DFT results

Formula & Space group & Case & Functional & Calculated band gap [eV] & experiment \\
\hline
SnGe$_{3}$S$_{4}$ & Pm, No. 6 & - & rev-vdW-DF2 & 0.9 & Ge0.75Sn0.25S (Pnma): band gap 1.4 eV (nanostructure, diffuse reflectance) \\
AlBN$_{2}$(010) surface & Cm, No. 8 & 6.8 Å thick film & HSE06@PBE & 3.1 & - \\
beta-V$_{2}$O$_{5}$ & - & sheet, thickness of 2 layers & HSEsol & 2.9 & bulk V2O5 (orthorhombic layered (Pmmn)): optical gap 2.3 eV (single crystal, 300 K, transmission EELS) \\
Al$_{2}$B$_{3}$As$_{5}$ & Cm, No. 8 & - & GGA-PBEsol & 0.4 & - \\
fluorite-type PtAl2 & Fm-3m & (111) surface, 13.6 Å film & revPBE & 0.0 & bulk PtAl2 (Fm-3m): band gap 0 eV (a metal, no gap) \\
RbInTe2 & - & (101) film, about 8 Å thick & HSEsol & 2.1 & - \\
Al$_{3}$Se$_{2}$S & - & sheet & r²SCAN & 2.3 & - \\
SiGe & Pmma & (100) surface, 9.9 Å film, hydrogen-capped & LDA & 0.9 & Si0.5Ge0.5 (alloy, amorphous): optical gap 1.43 eV (film, hydrogenated a-Si,Ge:H, about 50 at.% Ge, magnetron sputtered, Tauc plot) \\
CoPtSi$_{4}$ & R$\bar{3}$m, No. 166 & - & r²SCAN & 0.0 & - \\
Cs2Sn4Cl5Br5 & Cm & - & HSE06@PBE & 3.8 & - \\
Ga$_{3}$AlAs$_{4}$(11$\bar{2}$0) surface & P3m1, No. 156 & 10.0 Å thick film & WC & 1.3 & Ga0.75Al0.25As (alloy, F-43m): band gap 1.81 eV (film, 300 K, direct, reflectivity) \\
CeMg2Si2-type BaPd$_{2}$As$_{2}$ & - & - & r²SCAN & 0.0 & band gap 0 eV (a metal, no gap) \\
Sn$_{2}$PbHgSeTe$_{3}$ & Amm2, No. 38 & - & LDA & 0.0 & - \\
fluorite CdF$_{2}$(111) surface & - & 9.3 Å thick film & rVV10 & 3.0 & bulk CdF2 (cubic fluorite, Fm-3m): band gap 8.0 eV \\
Mg$_{5}$In & P$\bar{6}$2m, No. 189 & - & r²SCAN & 0.0 & - \\
K$_{2}$PdC$_{2}$(11$\bar{2}$0) surface & P$\bar{3}$m1, No. 164 & 7.8 Å thick film & GGA-PBE & 0.9 & K2PdC2 (P-3m1): optical gap 2.55 eV (at the absorption edge's inflection point, at an unstated temperature, by diffuse reflectance, on a powder) \\